formula & symmetry & system & method & remark & electron affinity [eV] & expt. \\
\hline
Mo3 S8 W1 & Cm, No. 8 & freestanding sheet, layer count 1 & LDA & - & 4.46 & - \\
ZrGeO4 & I41/a & (001) surface, 10.5 Å film & GGA-PBEsol & - & 3.64 & - \\
InAs & - & (110) film, about 9 Å thick & GGA-PBEsol & - & 4.07 & - \\
Ge5 S1 Te4 & Cm, No. 8 & (0 1 0) facet, film thickness 4.1 Å & r²SCAN & - & 3.94 & - \\
stolzite (PbWO$_{4}$) & - & (0 0 1) facet, film thickness 11.6 Å & GGA-PBE & - & 3.89 & - \\
F3 Lu1 & P$\bar{3}$m1, No. 164 & (10$\bar{1}$0) facet, film thickness 13.2 Å & PBE+D3(BJ) & - & 2.05 & - \\
Ga1 N3 Sc2 & Immm, No. 71 & (0 1 0) facet, film thickness 6.7 Å & revPBE & - & 2.97 & - \\
TiO2 & Pnma & (001) surface, 13.5 Å film & SCAN & - & 3.88 & TiO2 (rutile, P42/mnm): electron affinity 4 eV (single crystal, derived from Au barrier height, assuming effective mass 9 m0, Au Schottky barrier) \\
hexagonal ZnSe & - & (11$\bar{2}$0) facet, film thickness 4.0 Å & HSE06@PBE & - & 3.11 & ZnSe (cubic, F-43m): electron affinity 4.09 eV \\
Al5 As4 Sb1 & I$\bar{4}$m2, No. 119 & (1 0 0) facet, film thickness 8.2 Å & r²SCAN & - & 4.22 & - \\
zinc-blende GaP & - & (1 1 0) facet, film thickness 5.8 Å & r²SCAN & - & 4.92 & electron affinity 3.74 eV ((110) face, photoemission ionisation energy less the band gap) \\
Ge1 O4 Si1 & Cmmm, No. 65 & (0 1 0) facet, film thickness 6.1 Å & r²SCAN & - & 5.11 & - \\
Ga1 In1 Sb2 & P3m1, No. 156 & (11$\bar{2}$0) facet, film thickness 8.9 Å & LAK & - & 3.70 & - \\
Ge2 S1 Se1 & P2$_{1}$/m, No. 11 & freestanding sheet, 3 layers thick & LDA & - & 3.90 & - \\
3R-MoSe$_{2}$ & R3m, No. 160 & freestanding sheet, layer count 1 & WC & - & 3.75 & - \\
In2 S1 Se1 & P6$_{3}$mc, No. 186 & freestanding sheet, 3 layers thick & PBE+D3(BJ) & doubtful & 5.01 & - \\
SnBiSbTe4 & R3m & sheet, 1 layer & SCAN & - & 4.34 & - \\
Al1 Nb1 O4 & Cmmm, No. 65 & (0 1 0) facet, film thickness 6.6 Å & optB86b-vdW & - & 4.36 & - \\
In1 N2 Sc1 & P4/mmm, No. 123 & (1 1 0) facet, film thickness 4.6 Å & HSE & - & 3.56 & - \\
NbP & I41md & (110) surface, 14.2 Å film & LDA & - & 4.19 & - \\
rock-salt PbTe & Fm$\bar{3}$m, No. 225 & (1 1 0) facet, film thickness 4.6 Å & GGA-PBE & - & 3.61 & PbTe (Fm-3m): electron affinity 4.6 eV \\
Hf1 O4 Zr1 & I4$_{1}$/a, No. 88 & (1 1 0) facet, film thickness 5.4 Å & RPBE & - & 2.11 & - \\
Cu2 S3 Sn1 & Cc, No. 9 & (0 1 0) facet, film thickness 11.4 Å & HSE & - & 4.66 & - \\
Cd3 Hg1 Se1 Te3 & R3m, No. 160 & (11$\bar{2}$0) facet, film thickness 9.1 Å & GGA-PBEsol & - & 4.13 & - \\